First-principles data

WMo3 (space group P2/m) by DFT (r2SCAN) → unit-cell parameter a 2.735 Å, unit cell dimension b 4.474 Å, c lattice constant 5.234 Å, density 12.42 g cm⁻³, mean NN distance 2.731 Å, β (conventional cell) 100.0 deg
Hf1 S4 Sn1 (space group I-4) by DFT (PBE) → unit-cell parameter a 6.067 Å, c lattice constant 10.26 Å, density 3.743 g cm⁻³, mean NN distance 2.410 Å
HfS2 (space group Fd-3m) by DFT (PBE) → unit-cell parameter a 10.38 Å, density 5.766 g cm⁻³, mean NN distance 2.554 Å, smallest first-neighbour distance of sulfur 2.554 Å, longest S–neighbour distance in the first coordination sphere 2.554 Å; vs experiment: HfS2 (P-3m1): density = 6.03 g/cm³
BaY2Zr (space group P-6m2), +1% uniaxial strain along [1-100] by DFT (PBEsol) → unit-cell parameter a 3.553 Å, c lattice constant 11.79 Å, density 5.274 g cm⁻³, mean NN distance 3.318 Å, smallest first-neighbour distance of barium 3.514 Å, longest Ba–neighbour distance in the first coordination sphere 3.931 Å
Ge4 S1 Se1 Te2 (space group Pm) by rev-vdW-DF2 → unit-cell parameter a 4.538 Å, unit cell dimension b 3.994 Å, c lattice constant 11.11 Å, density 5.414 g cm⁻³, mean NN distance 2.631 Å, β (conventional cell) 90.52 deg
Ge5Si11 (space group Pm) by DFT (r2SCAN) → unit-cell parameter a 6.711 Å, unit cell dimension b 3.878 Å, c lattice constant 12.82 Å, density 3.345 g cm⁻³, mean NN distance 2.367 Å, β (conventional cell) 90.01 deg
O1 S1 Zr1 (space group P213), +1.5% uniaxial strain along [111] by DFT (PBE) → unit-cell parameter a 5.760 Å, density 4.842 g cm⁻³, mean NN distance 2.261 Å, smallest first-neighbour distance of oxygen 2.094 Å, longest O–neighbour distance in the first coordination sphere 2.112 Å, mean transverse normal strain -0.470 %; vs experiment: unstrained O1 S1 Zr1 (cubic, P213): density = 4.87 g/cm³; unstrained O1 S1 Zr1 (P213): a = 5.701 Å (single crystal, 295 K, single-crystal X-ray diffraction)
Ni2 Si1 (space group Fm-3m) by DFT (PBE) → unit-cell parameter a 5.319 Å, density 6.421 g cm⁻³, mean NN distance 2.303 Å; vs experiment: Ni2 Si1 (Pnma): density = 7.2 g/cm³ (290 K)
PbCaSb4O12 (space group P-31m) by DFT (PBEsol) → unit-cell parameter a 5.284 Å, c lattice constant 10.39 Å, density 6.124 g cm⁻³, mean NN distance 2.051 Å, smallest first-neighbour distance of calcium 2.397 Å, longest Ca–neighbour distance in the first coordination sphere 2.397 Å
GeSi2 (space group Cm), -2% uniaxial strain along [100] by DFT (PBEsol) → unit-cell parameter a 14.19 Å, unit cell dimension b 3.902 Å, c lattice constant 9.353 Å, density 3.437 g cm⁻³, mean NN distance 2.360 Å, smallest first-neighbour distance of germanium 2.385 Å
Cd2 Mg2 O7 Zn3 (space group R3m), -2.4% biaxial strain in the (0001) plane by DFT (PBE) → unit-cell parameter a 3.268 Å, c lattice constant 59.70 Å, density 5.247 g cm⁻³, mean NN distance 2.006 Å, smallest first-neighbour distance of zinc 1.958 Å, longest Zn–neighbour distance in the first coordination sphere 2.019 Å
Br2 F2 Sn1 (space group Cmmm), +1.2% biaxial strain in the (010) plane by r2SCAN+D3(BJ) → unit-cell parameter a 4.228 Å, unit cell dimension b 15.77 Å, c lattice constant 4.225 Å, density 3.732 g cm⁻³, mean NN distance 2.243 Å, smallest first-neighbour distance of tin 2.112 Å
Hf1 N2 Nb1 (space group Cm), +2% biaxial strain in the (001) plane by DFT (r2SCAN) → unit-cell parameter a 16.68 Å, unit cell dimension b 3.204 Å, c lattice constant 5.424 Å, density 10.86 g cm⁻³, mean NN distance 2.209 Å, smallest first-neighbour distance of nitrogen 2.179 Å
Co2 In9 K1 (space group P6/mmm), at 1 GPa by DFT (PBE) → unit-cell parameter a 8.819 Å, c lattice constant 4.255 Å, density 6.898 g cm⁻³, mean NN distance 2.805 Å, smallest first-neighbour distance of indium 2.546 Å, longest In–neighbour distance in the first coordination sphere 3.283 Å; vs experiment: Co2 In9 K1 (P6/mmm) at ambient pressure: a = 8.791, c = 4.236 Å (293 K, diffraction)
Ga5 In3 S2 Se6 (space group P3m1), +2% biaxial strain in the (0001) plane by r2SCAN+D3(BJ) → unit-cell parameter a 3.884 Å, c lattice constant 32.20 Å, density 4.860 g cm⁻³, mean NN distance 2.509 Å, smallest first-neighbour distance of indium 2.522 Å, longest In–neighbour distance in the first coordination sphere 2.785 Å
Cd3 S1 Te5 Zn3 (space group Cm), -1% biaxial strain in the (001) plane by DFT (PBEsol) → unit-cell parameter a 22.41 Å, unit cell dimension b 4.279 Å, c lattice constant 7.223 Å, density 5.771 g cm⁻³, mean NN distance 2.580 Å, smallest first-neighbour distance of sulfur 2.432 Å